1. rhombohedral titanium disulphide (R-3m): HSE06+D3(BJ) theoretical band gap 0.52 eV; vs measured: TiS2 (CdI2 type, P-3m1): band gap 0.3 eV (single crystal)
2. PbSn (P-6m2): HSE06 theoretical band gap 0.00 eV
3. Ni2AuCd (P4/mmm), +1% uniaxial strain along [100], other dimensions held: HSE06 theoretical band gap 0.00 eV
4. In2O3 (Pbcn), +1.5% uniaxial strain along [010], other dimensions held: HSE06 theoretical band gap 2.36 eV; vs measured: unstrained In2O3 (cubic bixbyite, Ia-3): band gap 2.9 eV (indirect)
5. tetragonal Cd2GeS4 (I-4), cell parameters taken from Cd2GeSe4: HSE06 theoretical band gap 2.41 eV
6. Nb2TiMo (Fm-3m), on the lattice of Nb2WMo: HSE06 theoretical band gap 0.00 eV
7. famatinite Cu3SbS4, (100) plane strained biaxially by +2.4%, remaining dimensions unchanged: PBEsol theoretical band gap 0.00 eV; vs measured: unstrained Cu3SbS4 (famatinite, I-42m): band gap 0.74 eV (298 K)
8. rhombohedral Zr2InC (R3m): AM05 theoretical band gap 0.00 eV
9. orthorhombic PbSi5C6 (C222): HSE06 theoretical band gap 2.37 eV
10. rhombohedral MgZnO2 (R-3m), [0001] axis strained uniaxially by +0.8%: HSE06 theoretical band gap 4.01 eV; vs measured: MgZnO2 (alloy, P63mc): band gap 4.5 eV (film)
11. orthorhombic bismuth metasilicate (Cmc2_1), shear strain of +3.6% between the [001] and [010] directions: LDA theoretical band gap 2.70 eV
12. Pb2Hg4Se3S3 (P1): HSE06 (remark: doubtful: it relaxed to a cell whose proportions differ from the given one's by over 8%) theoretical band gap 2.04 eV